1. Ca9Sb2B3O9As (P63/mcm, #193): HSE06 calculated energy gap 3.03 eV
2. NbXeF7 (P-1, #2): r2SCAN+rVV10 mean atomic volume 16.6 A^3/atom
3. Ta2Mg5Li4O12 (C2, #5): r2SCAN crystal density 5.21 g/cm3, cohesive energy 5.68 eV atom⁻¹
4. CaTl2Sb2 (R-3m): r2SCAN crystal density 6.73 g/cm3, E_hull (compound itself excluded from the hull) 88 meV per atom, cohesive energy 2.64 eV atom⁻¹, total DOS at the Fermi energy 0.15 per eV per atom
5. Bi12Ir4Li (Im-3, #204), (110) surface plane: r2SCAN+rVV10 work function Φ 4.16 eV
6. UY3Ge3 (R3c, #161): r2SCAN (remark: the magnetic order is undecided) magnetic moment 0.43 μB/atom
7. α-strontium pyrovanadate (P-1, #2): DD-RSH-CAM with spin-orbit coupling calculated energy gap 7.09 eV; vs observed: band gap = 2.97 eV (powder, UV-visible absorption edge)
8. RuBa3O5 (P4/mmm, #123): r2SCAN compression modulus 108 GPa
9. Ru3B (P-3m1, #164): r2SCAN crystal density 11.01 g/cm3, E_hull (compound itself excluded from the hull) 67 meV per atom, cohesive energy 6.38 eV atom⁻¹, total DOS at the Fermi energy 0.60 per eV per atom
10. TlHg2Ca4NaC16 (P-3m1, #164): r2SCAN+rVV10 mean surface energy of the equilibrium morphology 0.74 J m-2, area fraction of the dominant facet family in the Wulff shape 68 %, flatness of the crystal's equilibrium form 4.52, elongation of the Wulff shape 1
11. InPd8B (P3m1, #156), (0001) surface plane, slab: large: RPBE RPBE adsorption energy of C 3.94 eV, DFT-RPBE CH3 adsorption energy 0.99 eV, RPBE adsorption energy of C relative to that of CH3 2.95 eV
12. aluminum tetraoxycarbide (Cc, #9): HSE06 calculated energy gap 4.97 eV
13. RuV3 (Fm-3m, #225), (111) surface plane: r2SCAN surface energy 3.30 J m-2
14. TlFeB2O6 (R-3, #148): HSE06 calculated energy gap 3.37 eV
15. GaIn13MnMgLiAs16 (P1, #1): r2SCAN+rVV10 mean atomic volume 26.7 A^3/atom
16. La3Pd3Pb2 (P63/mcm): PBEsol magnetic moment 0.00 μB/atom